crystal, space group, case, functional, remark, mean atomic volume [Å3/atom], expt.
Pd2GeSi, P21/m, -, MACE-MPA-0 (machine-learned potential), -, 15.5, -
corundum O3V2, No. 167, -1.2% strain applied along the [0001] axis, MACE-MPA-0 (machine-learned potential), doubtful: it relaxed to a cell whose proportions differ from the given one's by over 8%, 10.6, unstrained O3V2 (R-3c): volume = 9.86 Å³/atom (diffraction)
ordered Sn0.25Ge0.75, No. 160, -1% strain applied along the [0001] axis, PBEsol, -, 25.6, -
BaO, P63/mmc, -, PBE, -, 25.2, -
InPO4, Pnma, -, LDA, -, 12.1, InPO4 (Cmcm): volume = 11.75 Å³/atom (diffraction)
corundum-type Mg4O9Ta2, No. 165, -1.2% isotropic strain within the (11-20) plane, PBEsol, -, 10.6, unstrained Mg4O9Ta2 (P-3c1): volume = 10.82 Å³/atom (diffraction)
Ba3CoO9Ta2, No. 164, -, MACE-MPA-0 (machine-learned potential), -, 14.2, -
TiSi, Cmmm, -, LDA, -, 13.8, -
Pb3ZrTi2O9, Cmmm, at 7.5 GPa, r2SCAN, -, 12.5, -
LiLaVO4, P4/nmm, spins alternating (100) planes, PBE, -, 12.0, -
Hf2TiVO8, Cm, -, r2SCAN, -, 13.0, -
Zr3Ag3Hg2, Pmm2, at 2 GPa, PBEsol, -, 19.1, -
SiGe, P3m1, -1.5% uniaxial strain along [1-100], Tersoff (force field), -, 21.1, -
AlB7P8, No. 187, pressurized to 2 GPa, PBE+D3(BJ), -, 15.2, -
Ge, -, -, r2SCAN, -, 22.9, "volume = 22.64 Å³/atom (298 K, diffraction)"
AlCr2F9, No. 63, -, PBE+U, -, 14.2, -
AsGa3NP, No. 156, -, PET-OMAD-S (machine-learned potential), -, 17.8, -
H4Li2Pd, No. 139, -3% isotropic strain within the (001) plane, MACE-MPA-0 (machine-learned potential), -, 9.3, -
2H-WSSe, P63mc, -, PBE+D3(BJ), -, 18.6, -
CdMgO6Zn4, No. 10, -, r2SCAN, -, 10.3, -
Na2OSb2Ti2, No. 139, +3.6% isotropic strain within the (110) plane, MACE-MPA-0 (machine-learned potential), -, 21.6, unstrained Na2OSb2Ti2 (I4/mmm): volume = 20.40 Å³/atom (diffraction)
Fe2Pt3Co3, P4mm, -, PBEsol, -, 12.5, -
CsI5PbSn, No. 69, -, PBE, -, 44.5, -
KMgBi, P4/nmm, -, PBE, -, 34.4, -
PdNiSi, P3m1, +1% uniaxial strain along [1-100], SevenNet-l3i5 (machine-learned potential), -, 13.2, -
CdInAlO4, R3m, -1.6% biaxial strain in the (11-20) plane, MACE-MPA-0+D3(BJ) (machine-learned potential), -, 12.3, -
Co9MoTa2, No. 166, -, PET-OMat-S (machine-learned potential), -, 11.8, -
KLaO6Ti2, No. 38, -2% strain applied along the [100] axis, PET-OMAD-S (machine-learned potential), -, 12.0, -
N2TaW, No. 156, +1.6% isotropic strain within the (0001) plane, PBEsol, -, 12.5, -
rock-salt HfC, Fm-3m, +2% biaxial strain in the (001) plane, RPBE, -, 13.2, -
eta-AuSn4, No. 68, -, r2SCAN, -, 25.4, AuSn4 (Aea2): volume = 24.84 Å³/atom (diffraction)
FeSi-type RuSi, No. 198, -, PET-OMat-S (machine-learned potential), -, 13.3, -